With rMS-RPBEl, we obtain for Ga₂AlBN₄ (R3m) a harmonic mean of the directional hole effective masses of 0.532 m0. Calculations on MnFeCo₂Ni₆ (Pm) with LDA (remark: doubtful: it includes the strain energy of another functional's geometry) yield a formation enthalpy of 0.1 eV atom⁻¹. Calculations on Mg₂CdZnS₄ (Cm) with HSE06 yield an isotropic aggregate VS of 2.616 km s⁻¹ and a Debye temperature ΘD from the average sound velocity of 309.0 K. With PBEsol, we obtain for Zr₂CrN (R3̄m) a magnetization M of 0.4 μB per atom. Calculations on Ti₂GaO (R3m) with HSE06 yield an atomic volume of 13 Å³ per atom. Calculations on MgLa₂TiO₆ (C2/m) with r2SCAN0 yield a calculated band-gap energy of 6.1 eV. Calculations on SrCaLa₄In₂N₂ (I4/mmm) with PET-MAD-S 1.6 (machine-learned potential) yield an isotropic shear modulus μ (Hill approximation) of 40.80 GPa, a Hill Young's modulus EH of 101.2 GPa, a highest zone-center phonon frequency of the computed cell of 354.2 cm^-1, a Poisson's ratio νH in the Hill approximation of 0.240, a polycrystalline longitudinal sound velocity of 4.497 km s⁻¹ and an isotropic aggregate VS of 2.629 km s⁻¹. With HLE16, we obtain for GeCl4 (C2/c) (at 3 GPa) a calculated direct band gap of 4.493 eV. With PET-OMAD-S (machine-learned potential), we obtain for TiRhPdCu (Pmmm) an isotropic shear modulus μ (Hill approximation) of 88.95 GPa, a Hill Young's modulus EH of 231.1 GPa, a Poisson's ratio νH in the Hill approximation of 0.299, a polycrystalline longitudinal sound velocity of 5.599 km s⁻¹, an isotropic aggregate VS of 2.999 km s⁻¹ and a Debye temperature ΘD from the average sound velocity of 419.2 K. Calculations on Al₃Rh₃NiPd₂Zn₃ (Imm2) with PBEsol yield an atomic volume of 13 Å³ per atom. Calculations on InAl₂GaBAs₅ (Cm) with LDA yield a formation enthalpy of -0.2 eV atom⁻¹. Calculations on BeIn₂SiN₄ (I4̄2m) with OFR2 yield a harmonic mean of the directional hole effective masses of 0.382 m0. With GAM, we obtain for Co₂Al₂GaSi (Imma) a magnetization M of 0.0 μB per atom. Calculations on Cs₂FeF₅ (P4/mmm) with r2SCAN+rVV10 yield an atomic volume of 21 Å³ per atom. With r2SCAN, we obtain for BaMg₂Sb₂ (I4/mmm) a formation enthalpy of -0.9 eV atom⁻¹. With PBEsol+SOC, we obtain for ZrRhP (F-43m) (remark: without LO-TO splitting) a maximum zone-center phonon frequency (no LO-TO splitting) of 258 cm^-1. Calculations on Ga₄B₂N₄AsP (Cm) with SCAN+rVV10 yield a me* of 0.22 m0. Calculations on LaYSbO₂ (I4mm) with HSE06 yield a DOS near EF (about ±0.2 eV) of 0.131 states/eV per atom. Measurements on PtS (P42/mmc) find a volume of 18.36 Å³/atom (diffraction). Calculations on tetragonal platinum(II) sulfide with GFN1-xTB (tight binding) (remark: doubtful: it relaxed to a cell whose proportions differ from the given one's by over 8%) yield an atomic volume of 19 Å³ per atom. With PBEsol, we obtain for Ta2Nb2CN (P3m1) (-2% biaxial strain in the (0001) plane) a DOS near EF (about ±0.2 eV) of 0.390 states/eV per atom, an energy difference ΔE with respect to the unstrained lattice of 16.57 meV/atom and a mean in-plane stress σ∥ (positive = tensile) of -9.955 GPa. With LAK, we obtain for BeCu₂ (I4/mmm) (lattice fixed to that of BeAu₂) a DOS near EF (about ±0.2 eV) of 0.360 states/eV per atom and an average band velocity magnitude at EF of 7.891 10⁵ m/s. With SCAN, we obtain for CaCdCu₄O₆ (Pmm2) (remark: doubtful: it includes the strain energy of another functional's geometry) a formation enthalpy of -1.2 eV atom⁻¹. Calculations on LaSc₂F₃At₆ (Cm) (lattice fixed to that of LaY₂F₃At₆) with DD-RSH-CAM yield a calculated band-gap energy of 3.2 eV. Calculations on AgCd2GaO4 (I-42m) with HSE06 (remark: doubtful) yield a calculated band-gap energy of 1.1 eV.